rVV10 gives substitutional I on the Te site (I_Te) (site 3 of 4) in WMo2VTe8 in Pmm2 (1-in-16 replacement) a lattice constant a of 3.608 Å, a lattice constant b of 14.10 Å, a lattice constant c of 6.268 Å, a mean distance from the doped site to its 3 nearest neighbours of 2.786 Å and a change in volume per atom of 0.146 %.
r2SCAN predicts that Zr4NiZn3 in P4/mmm has a lattice constant a of 3.286 Å and a lattice constant c of 13.21 Å.
r2SCAN predicts that In substituting for Sr (site 1 of 2) in RaSr3S4 in Cmmm (1 in 12) has a lattice constant a of 8.745 Å, a lattice constant b of 12.36 Å, a lattice constant c of 4.363 Å, a mean distance from the doped site to its 6 nearest neighbours of 2.949 Å and a change in volume per atom of -1.010 %.
r2SCAN predicts that CaAu2Ge2 in I4/mmm has a lattice constant a of 4.452 Å and a lattice constant c of 10.32 Å. Experimentally, it has a = 4.43, c = 10.23 Å (diffraction).
r2SCAN gives ScVPd14 in P4/mmm a lattice constant a of 5.521 Å and a lattice constant c of 7.877 Å.
r2SCAN predicts that substitutional Ru on the Rh site (Ru_Rh) (next to 8 Mg and 4 Rh) in Mg2WRh3 in P4/mmm (1-in-12 replacement) has a lattice constant a of 2.919 Å, a lattice constant c of 10.37 Å, a mean distance from the doped site to its 12 nearest neighbours of 2.752 Å and a change in volume per atom of 0.259 %.
r2SCAN predicts that Au substituting for Te in alpha-TeO2 in P41212 (1 in 8) has a lattice constant a of 4.841 Å, a lattice constant c of 7.590 Å, a mean distance from the doped site to its 4 nearest neighbours of 2.015 Å and a change in volume per atom of -1.602 %.
r2SCAN predicts that substitutional P on the N site (P_N) (site 2 of 2) in Hf7TiC6N2 in Cm (1-in-4 replacement) has a lattice constant a of 21.46 Å, a lattice constant b of 3.277 Å, a lattice constant c of 5.674 Å, a mean distance from the doped site to its 6 nearest neighbours of 2.456 Å and a change in volume per atom of 3.233 %.
HSE06 predicts that Mg2CdTe3 in Cc has a lattice constant a of 7.955 Å, a lattice constant b of 13.78 Å, a lattice constant c of 7.960 Å, a density of 4.393 g/cm³, a mean distance to the nearest neighbour of 2.805 Å and a β of the conventional cell of 109.5 °.
r2SCAN gives substitutional Mo on the Ta site (Mo_Ta) in NaBi2TaO6 in R3 (1-in-4 replacement) a lattice constant a of 5.817 Å, a lattice constant c of 14.68 Å, a mean distance from the doped site to its 6 nearest neighbours of 2.008 Å and a change in volume per atom of 0.544 %.
r2SCAN predicts that Ba6Ca2Ru4O17Cl in C2/m has a lattice constant a of 10.38 Å, a lattice constant b of 5.785 Å and a lattice constant c of 14.41 Å.
r2SCAN predicts that substitutional Au on the Pt site (Au_Pt) (site 1 of 5) in VPt14Zn in P4/mmm (1-in-28 replacement) has a lattice constant a of 5.523 Å, a lattice constant c of 7.885 Å, a mean distance from the doped site to its 12 nearest neighbours of 2.819 Å and a change in volume per atom of 0.380 %.
HSE06 gives substitutional Si on the C site (Si_C) in RbCrC2O6 in R-3 (1-in-8 replacement) a lattice constant a of 4.856 Å, a lattice constant c of 19.35 Å, a mean distance from the doped site to its 3 nearest neighbours of 1.562 Å and a change in volume per atom of 2.240 %.
r2SCAN gives substitutional vanadium on the Ni site in L10 NiPt in P4/mmm (1-in-16 replacement) (remark: doubtful) a lattice constant a of 2.709 Å, a lattice constant c of 3.589 Å, a mean distance from the doped site to its 12 nearest neighbours of 2.650 Å and a change in volume per atom of 0.384 %.
r2SCAN gives As substituting for O in rock-salt CaO in Fm-3m (1 in 16) a lattice constant a of 4.889 Å, a mean distance from the doped site to its 6 nearest neighbours of 2.650 Å and a change in volume per atom of 5.993 %.
r2SCAN predicts that substitutional Ti on the Bi site (Ti_Bi) (site 2 of 3) in Bi2S3 in P-1 (1-in-12 replacement) has a lattice constant a of 4.021 Å, a lattice constant b of 8.843 Å, a lattice constant c of 11.26 Å, a mean distance from the doped site to its 6 nearest neighbours of 2.563 Å and a change in volume per atom of -2.376 %.
r²SCAN+rVV10 predicts that substitutional Pb on the Sn site (Pb_Sn) in SnSb2Te4 in R-3m (1-in-4 replacement) has a lattice constant a of 4.340 Å, a lattice constant c of 42.16 Å, a mean distance from the doped site to its 6 nearest neighbours of 3.184 Å and a change in volume per atom of 0.514 %.
r2SCAN gives substitutional Cu on the Ni site (Cu_Ni) (12-fold site) in Ti5Ni7 in P-3m1 (1-in-21 replacement) a lattice constant a of 4.790 Å, a lattice constant c of 7.728 Å, a mean distance from the doped site to its 12 nearest neighbours of 2.619 Å and a change in volume per atom of 0.443 %.
HSE06 gives K5AuO2Te in P4/mmm a lattice constant a of 5.400 Å, a lattice constant c of 9.281 Å, a density of 3.388 g/cm³, a mean distance to the nearest neighbour of 2.566 Å and a mean distance from K to its 2 nearest neighbours of 2.697 Å.
r2SCAN predicts that Mg2Si in Fm-3m has a lattice constant a of 6.328 Å, a density of 2.011 g/cm³, a mean distance to the nearest neighbour of 2.740 Å and a mean distance from Si to its 8 nearest neighbours of 2.740 Å. In the lab, Mg2Si (Fm-3m) shows a = 6.34 Å (antifluorite) and a density of 1.94 g/cm³ (300 K).
HSE06 predicts that Cd5ZnS4Se2 in Pmm2 has a lattice constant a of 4.154 Å, a lattice constant b of 12.54 Å, a lattice constant c of 5.903 Å, a density of 4.932 g/cm³, a mean distance to the nearest neighbour of 2.512 Å and a mean distance from Se to its 4 nearest neighbours of 2.599 Å.
PBEsol predicts that FeCoNi in Pnma has a lattice constant a of 4.292 Å, a lattice constant b of 3.989 Å, a lattice constant c of 7.449 Å, a density of 9.037 g/cm³, a mean distance to the nearest neighbour of 2.443 Å and a shortest distance between two atoms of 2.435 Å.
HSE06 gives Cu3VSSe3 in R3m a lattice constant a of 7.853 Å, a lattice constant c of 9.917 Å, a density of 4.802 g/cm³, a mean distance to the nearest neighbour of 2.274 Å and a mean distance from Se to its 4 nearest neighbours of 2.395 Å.
PBEsol gives Fe8CoNi in P3m1 a lattice constant a of 2.433 Å and a lattice constant c of 19.42 Å.